Computed values

Compound  Space group  Functional  Volume per atom [Å³/atom]  observed
AcPdGa  P$\bar{6}$m2, #187  r2SCAN  25.0  -
SrPd$_{4}$Ag$_{2}$  I4/mmm, #139  r2SCAN  18.3  -
La$_{2}$CP  P1, #1  r2SCAN  22.7  -
ZrOs2  P63/mmc  r2SCAN  16.7  volume 16.57 Å³/atom (diffraction)
Sc$_{4}$CBr$_{5}$  C2/m, #12  r2SCAN+rVV10  22.2  -
La$_{2}$Rh$_{3}$Al  R$\bar{3}$m, #166  r2SCAN  19.2  -
CuHgSeCl  Pbam, #55  r2SCAN  24.0  volume 23.54 Å³/atom (diffraction)
Na$_{2}$AlCrO$_{4}$  P2/m, #10  r2SCAN+U  9.8  -